| Compound | Symmetry | System | Theory | Result | measured |
|---|---|---|---|---|---|
| CsCl-type IrAl | - | - | MACE-MPA-0 (machine-learned potential) | VRH shear modulus G 109.7 GPa; Hill-averaged Young's modulus 289.3 GPa; elastic stiffness constant C11 374.2 GPa; elastic stiffness constant C12 211.3 GPa; elastic stiffness constant C44 133.9 GPa; VRH Poisson's ratio 0.318 | - |
| Cs4Cr2S5 | Cm, no. 8 | - | PET-OMat-S (machine-learned potential) | VRH shear modulus G 3.94 GPa; Hill-averaged Young's modulus 10.59 GPa; VRH Poisson's ratio 0.343; longitudinal sound speed in the polycrystalline material 2.392 km/s; shear sound speed (polycrystalline) 1.170 km/s; Debye temperature from elastic constants 112.8 K | - |
| wurtzite aluminium antimonide | P63mc, no. 186 | in the GaSb lattice | MACE-MPA-0 (machine-learned potential) | VRH shear modulus G 24.32 GPa; Hill-averaged Young's modulus 63.40 GPa; elastic stiffness constant C11 88.02 GPa; elastic stiffness constant C12 41.45 GPa; elastic stiffness constant C13 32.77 GPa; elastic stiffness constant C33 93.50 GPa | unstrained AlSb (F-43m): shear modulus = 31.9 GPa; unstrained AlSb (zincblende, F-43m): Young's modulus = 79.4 GPa (isotropic polycrystal average) |
| Ta2VC3 | Immm, no. 71 | - | PET-OMAD-S (machine-learned potential) | VRH shear modulus G 162.8 GPa; Hill-averaged Young's modulus 412.6 GPa; VRH Poisson's ratio 0.267; longitudinal sound speed in the polycrystalline material 6.517 km/s; shear sound speed (polycrystalline) 3.675 km/s; Debye temperature from elastic constants 559.4 K | - |
| ScIrAs | P-62m, no. 189 | - | PET-MAD-S 1.6 (machine-learned potential) | VRH shear modulus G 65.17 GPa; Hill-averaged Young's modulus 171.5 GPa; elastic stiffness constant C11 253.4 GPa; elastic stiffness constant C12 105.4 GPa; elastic stiffness constant C13 109.3 GPa; elastic stiffness constant C33 241.3 GPa | - |
| ScSbSeTe2 | Cm, no. 8 | - | PET-MAD-S 1.6+D3(BJ) (machine-learned potential) | VRH shear modulus G 15.28 GPa; Hill-averaged Young's modulus 39.84 GPa | - |
| Hg3SiTe | Pmmm, no. 47 | - | MACE-MPA-0 (machine-learned potential) | VRH shear modulus G 9.79 GPa; Hill-averaged Young's modulus 26.71 GPa | - |
| Ni2Ag2CdGe | P-6m2, no. 187 | - | PET-OMat-S (machine-learned potential) | VRH shear modulus G 31.16 GPa; Hill-averaged Young's modulus 85.55 GPa; elastic stiffness constant C11 170.3 GPa; elastic stiffness constant C12 100.5 GPa; elastic stiffness constant C13 75.57 GPa; elastic stiffness constant C33 168.7 GPa | - |
| LiAuCuTl | F-43m, no. 216 | - | PET-OMat-S (machine-learned potential) | VRH shear modulus G 17.19 GPa; Hill-averaged Young's modulus 47.39 GPa; elastic stiffness constant C11 72.37 GPa; elastic stiffness constant C12 61.36 GPa; elastic stiffness constant C44 35.05 GPa; VRH Poisson's ratio 0.379 | - |
| Hf2WPtSi4 | Pm, no. 6 | - | PET-OMat-S (machine-learned potential) | VRH shear modulus G 58.98 GPa; Hill-averaged Young's modulus 157.5 GPa | - |
| ScGaAlN3 | I4mm, no. 107 | - | PET-MAD-S 1.6+D3(BJ) (machine-learned potential) | VRH shear modulus G 167.4 GPa; Hill-averaged Young's modulus 404.7 GPa; elastic stiffness constant C11 486.0 GPa; elastic stiffness constant C12 52.65 GPa; elastic stiffness constant C13 154.6 GPa; elastic stiffness constant C33 390.4 GPa | - |
| Pt6GeSi2 | P-6, no. 174 | - | PET-OMat-S (machine-learned potential) | VRH shear modulus G 38.43 GPa; Hill-averaged Young's modulus 108.1 GPa; elastic stiffness constant C11 251.5 GPa; elastic stiffness constant C12 208.0 GPa; elastic stiffness constant C13 156.6 GPa; elastic stiffness constant C33 217.3 GPa | - |
| rutile tin(IV) oxide | P42/mnm, no. 136 | - | rigid-ion Morse (force field) | VRH shear modulus G 116.7 GPa; Hill-averaged Young's modulus 296.1 GPa; elastic stiffness constant C11 302.2 GPa; elastic stiffness constant C12 188.1 GPa; elastic stiffness constant C13 131.4 GPa; elastic stiffness constant C33 421.6 GPa | shear modulus = 101.7 GPa, Young's modulus = 233 GPa, C11 = 261.7 GPa (cassiterite (rutile structure), 298 K), C12 = 177.2 GPa (cassiterite (rutile structure), 298 K), C13 = 156 GPa (single crystal, ultrasonic pulse superposition), C33 = 449.6 GPa (single crystal) |
| Be2ZnCd3O6 | P1, no. 1 | - | SevenNet-0+D3(BJ) (machine-learned potential) | VRH shear modulus G 35.34 GPa; Hill-averaged Young's modulus 96.65 GPa; VRH Poisson's ratio 0.367; longitudinal sound speed in the polycrystalline material 5.315 km/s; shear sound speed (polycrystalline) 2.433 km/s; Debye temperature from elastic constants 356.8 K | - |
| ordered Hf0.4Zr0.6O2 | R-3m, no. 166 | - | SevenNet-l3i5 (machine-learned potential) | VRH shear modulus G 98.76 GPa; Hill-averaged Young's modulus 260.3 GPa; elastic stiffness constant C11 362.0 GPa; elastic stiffness constant C12 154.8 GPa; elastic stiffness constant C13 196.7 GPa; elastic stiffness constant C33 322.3 GPa | - |
| Li3In2CoO6 | C2/m, no. 12 | - | PET-OMAD-S (machine-learned potential) | VRH shear modulus G 51.30 GPa; Hill-averaged Young's modulus 132.8 GPa; VRH Poisson's ratio 0.294; longitudinal sound speed in the polycrystalline material 5.588 km/s; shear sound speed (polycrystalline) 3.019 km/s; Debye temperature from elastic constants 466.2 K | - |
| InGa2N3 | P3m1 | - | PET-OMat-S+D3(BJ) (machine-learned potential) | VRH shear modulus G 83.30 GPa; Hill-averaged Young's modulus 211.2 GPa; elastic stiffness constant C11 276.2 GPa; elastic stiffness constant C12 88.77 GPa; elastic stiffness constant C13 75.89 GPa; elastic stiffness constant C33 333.9 GPa | - |
| Zr2HfCN2 | P3m1 | - | MACE-MPA-0 (machine-learned potential) | VRH shear modulus G 162.2 GPa; Hill-averaged Young's modulus 402.7 GPa; elastic stiffness constant C11 472.5 GPa; elastic stiffness constant C12 149.2 GPa; elastic stiffness constant C13 163.9 GPa; elastic stiffness constant C33 436.9 GPa | - |
| Zn3MoN4 | P21, no. 4 | - | PET-OMAD-S (machine-learned potential) | VRH shear modulus G 49.83 GPa; Hill-averaged Young's modulus 131.6 GPa; ω_max(Γ) of the simulation cell 853.2 cm-1; energy relative to the ordered Pmn21 structure 148.7 meV/atom; VRH Poisson's ratio 0.320; longitudinal sound speed in the polycrystalline material 5.659 km/s | - |
| titanium(IV) oxide (TiO2) | Pa-3, no. 205 | in the SnO2 lattice | DFT (PBEsol) | VRH shear modulus G 58.01 GPa; Hill-averaged Young's modulus 149.9 GPa; elastic stiffness constant C11 204.5 GPa; elastic stiffness constant C12 77.82 GPa; elastic stiffness constant C44 54.70 GPa | unstrained TiO2 (phase not stated): shear modulus = 112 GPa; unstrained TiO2 (tetragonal): Young's modulus = 280 GPa |
| CdZnAl4O8 | F-43m | - | MACE-MPA-0 (machine-learned potential) | VRH shear modulus G 75.27 GPa; Hill-averaged Young's modulus 197.5 GPa; elastic stiffness constant C11 231.0 GPa; elastic stiffness constant C12 146.6 GPa; elastic stiffness constant C44 110.8 GPa; VRH Poisson's ratio 0.312 | - |
| Mn2Al2PbSn | P4mm, no. 99 | - | MACE-MPA-0 (machine-learned potential) | VRH shear modulus G 37.50 GPa; Hill-averaged Young's modulus 94.49 GPa; elastic stiffness constant C11 123.0 GPa; elastic stiffness constant C12 15.07 GPa; elastic stiffness constant C13 46.16 GPa; elastic stiffness constant C33 139.3 GPa | - |
| cubic Rb3Bi | Fm-3m | - | DFT (PBEsol) | VRH shear modulus G 5.44 GPa; Hill-averaged Young's modulus 14.05 GPa; elastic stiffness constant C11 13.46 GPa; elastic stiffness constant C12 10.05 GPa; elastic stiffness constant C44 11.22 GPa; VRH Poisson's ratio 0.291 | - |
| ordered AlAs0.5Sb0.5 | R3m, no. 160 | - | DFT (r2SCAN) | VRH shear modulus G 37.40 GPa; Hill-averaged Young's modulus 93.84 GPa; elastic stiffness constant C11 118.9 GPa; elastic stiffness constant C12 37.62 GPa; elastic stiffness constant C13 32.38 GPa | - |
| platinum diphosphide (PtP2) | Pa-3, no. 205 | in the PtAs2 lattice | DFT (PBEsol) | VRH shear modulus G 89.90 GPa; Hill-averaged Young's modulus 199.0 GPa; elastic stiffness constant C11 238.1 GPa; elastic stiffness constant C12 7.51 GPa; elastic stiffness constant C44 76.07 GPa | - |
| Ba2ScTaO6 | P4/mmm, no. 123 | - | SevenNet-0 (machine-learned potential) | VRH shear modulus G 87.02 GPa; Hill-averaged Young's modulus 216.1 GPa; elastic stiffness constant C11 284.5 GPa; elastic stiffness constant C12 86.48 GPa; elastic stiffness constant C13 77.42 GPa; elastic stiffness constant C33 216.6 GPa | - |
| Ga2AlAsSb2 | P3m1, no. 156 | - | DFT (PBEsol) | VRH shear modulus G 33.53 GPa; Hill-averaged Young's modulus 84.22 GPa; elastic stiffness constant C11 108.4 GPa; elastic stiffness constant C12 35.50 GPa; elastic stiffness constant C13 28.74 GPa | - |
| RuGa | Pm-3m | on the lattice of RuSi | PET-OMAD-S (machine-learned potential) | VRH shear modulus G 121.8 GPa; Hill-averaged Young's modulus 322.8 GPa; elastic stiffness constant C11 422.3 GPa; elastic stiffness constant C12 250.9 GPa; elastic stiffness constant C44 154.1 GPa; VRH Poisson's ratio 0.325 | - |
| FeCo9 | P-6m2 | - | SevenNet-0 (machine-learned potential) | VRH shear modulus G 70.22 GPa; Hill-averaged Young's modulus 174.1 GPa; elastic stiffness constant C11 191.8 GPa; elastic stiffness constant C12 85.00 GPa; elastic stiffness constant C13 37.14 GPa; elastic stiffness constant C33 305.1 GPa | - |
| GaP | P-6m2 | - | GFN1-xTB (tight binding) | VRH shear modulus G 22.75 GPa; Hill-averaged Young's modulus 61.92 GPa; total energy per atom referenced to the zinc-blende (B3) structure 499.7 meV/atom; VRH Poisson's ratio 0.361; longitudinal sound speed in the polycrystalline material 4.937 km/s; shear sound speed (polycrystalline) 2.302 km/s | GaP (F-43m): shear modulus = 56.5 GPa, Poisson's ratio = 0.31 (single crystal), longitudinal speed of sound = 6.32 km/s (298 K), transverse speed of sound = 3.75 km/s; GaP (zincblende, F-43m): Young's modulus = 142.9 GPa (isotropic polycrystal average) |
| CsCd4P3 | R-3m, no. 166 | - | DFT-LDA | VRH shear modulus G 26.47 GPa; Hill-averaged Young's modulus 68.73 GPa; elastic stiffness constant C11 99.36 GPa; elastic stiffness constant C12 49.00 GPa; elastic stiffness constant C13 33.85 GPa; elastic stiffness constant C33 84.60 GPa | - |
| fcc cobalt metal | - | - | EAM (force field) | VRH shear modulus G 59.93 GPa; Hill-averaged Young's modulus 161.5 GPa; elastic stiffness constant C11 213.5 GPa; elastic stiffness constant C12 157.5 GPa; elastic stiffness constant C44 99.09 GPa; VRH Poisson's ratio 0.347 | Young's modulus = 199.7 GPa (β (fcc), 298 K), C11 = 225 GPa (298 K), C12 = 160 GPa (298 K), C44 = 92 GPa (298 K), Poisson's ratio = 0.337 (β (fcc), 298 K); Co (P63/mmc): shear modulus = 76.532 GPa |